Computed values

- D022 VPt3, (1 0 0) face, 7.7 Å film: DFT (PBEsol) surface formation energy 2.64 J m⁻²
- F7 Ni1 Rb3 (space group P4/mbm): r2SCAN meta-GGA unit-cell edge length a 7.923 Å, lattice parameter c 5.845 Å; vs measured: a = 7.978, c = 5.857 Å (diffraction)
- Cs1 H2 N1, film, in (110) orientation,, about 10 Å thick (on the ordered crystal's own axes): HSE06 hybrid DFT theoretical E_g^dir 2.759 eV
- Au6 Cu5 Ni1 (space group Immm): PET-OMat-S (machine-learned potential) shear modulus (VRH average) 29.07 GPa, E_VRH 81.67 GPa, ν_H 0.405, longitudinal wave velocity of the polycrystalline aggregate 3.526 km s⁻¹, isotropic aggregate V_S 1.411 km s⁻¹, Θ_D (elastic) 194.0 K
- C1 N1 Zr6 (space group P-31c), neutral point defect N_{i}, 32-atom cell, from the pure elements: HSE06 hybrid DFT (remark: doubtful: it includes the strain energy of another functional's geometry) E_f -3.57 eV
- Ca3ZnN (space group Pm-3m), O substituting for N, 1 in 8: vdW-DF (remark: doubtful: it includes the strain energy of another functional's geometry) energy of substitution -3.50 eV
- La1 Nb1 O1 P1 (space group P4/nmm): PBEsol+DMFT theoretical VBM–CBM gap 0.00 eV
- Hf2Pd9Sn (space group P4/mmm), neutral Pd-on-Hf antisite, 24-atom cell: r2SCAN meta-GGA average outward movement of the atoms coordinating the defect site 0.007 Å, maximum host-atom displacement 0.124 Å
- Co5 Cu2 (space group Immm), (1 0 0) face, 3.7 Å film: r2SCAN meta-GGA ⟨d_NN⟩ 2.346 Å, slab thickness d between the centres of the outermost atoms 2.471 Å, min. internuclear distance 2.216 Å
- Li6S2Se (space group I4/mmm), (101) surface, 11.9 Å film: r2SCAN meta-GGA valence band maximum below the vacuum level 5.30 eV
- AuCd-type NbPt: HSE06 hybrid DFT theoretical VBM–CBM gap 0.00 eV; vs measured: NbPt (phase not stated): band gap = 0 eV (a metal, no gap)
- Janus SnSSe (space group P3m1), sheet, 1 layer: r2SCAN+D3(BJ) harmonic average of the effective mass of holes over crystal directions 0.389 mₑ
- Ag1 C1 Ru1 Y2 (space group P4/mmm), point defect Zr_{Y}, 1 in 12: r2SCAN+SOC electronic density of states near the Fermi level (within about 0.4 eV) 0.422 states/eV per atom
- Al2SnI4Br2 (space group P1): HSE06+D3 mixing energy relative to Al2SnI6 and Al2SnBr6 in the R3 structure -0.603 meV atom⁻¹
- Hg2 Te7 Zn5 (space group I-4m2), neutral point defect Te_{Zn} (site 2 of 3), 28-atom cell: r2SCAN meta-GGA average outward movement of the atoms coordinating the defect site 0.303 Å, maximum host-atom displacement 0.522 Å
- Ca1 La2 N4 Th1 (space group I4/mmm), (1 0 0) face, 10.2 Å film: HSE06 hybrid DFT electron affinity (EA) 1.22 eV
- Cd4 Se1 Te4 Zn1 (space group Cm), point defect Al_{Cd} (site 3 of 4), 12.5% Al: DFT-LDA theoretical maximum gap around the Fermi energy 0.474 eV, theoretical ε(lowest unoccupied) − ε(highest occupied) 0.000 eV
- Au4 Ba3 Mg4 (space group Immm): OFR2 (remark: doubtful: it includes the strain energy of another functional's geometry) heat of formation -0.58 eV atom⁻¹
- Fe1 Ir3 (space group Pm-3m), point defect In_{Ir}, 1 in 24: r2SCAN+rVV10 (remark: doubtful) total spin magnetic moment of the cell 29.99 Bohr magnetons
- chalcopyrite CuBSe2 (space group I-42d): r2SCAN0 theoretical maximum gap around the Fermi energy 3.222 eV, theoretical ε(lowest unoccupied) − ε(highest occupied) 3.222 eV
- LaNbO4 (space group I41/a), Hf substituting for Nb, 25% Hf: r2SCAN meta-GGA unit-cell edge length a 5.432 Å
- O11 Sr1 Ta4 (space group P6322), point defect Pb_{Ta} (site 2 of 2), 1 in 8: r2SCAN+rVV10 (remark: doubtful: the moment doesn't fit the electron count, so bands are partly filled on this k-mesh) total spin magnetic moment of the cell 0.875 Bohr magnetons, maximum local spin moment 0.082 Bohr magnetons
- K3H2F (space group I4/mmm): HSE06 hybrid DFT theoretical maximum gap around the Fermi energy 5.074 eV, theoretical ε(lowest unoccupied) − ε(highest occupied) 5.074 eV
- As1 Hf2 (space group P-62m), (10-10) face, 18.7 Å film: r2SCAN meta-GGA electronic density of states near the Fermi level (within about 0.2 eV) 0.561 states/eV per atom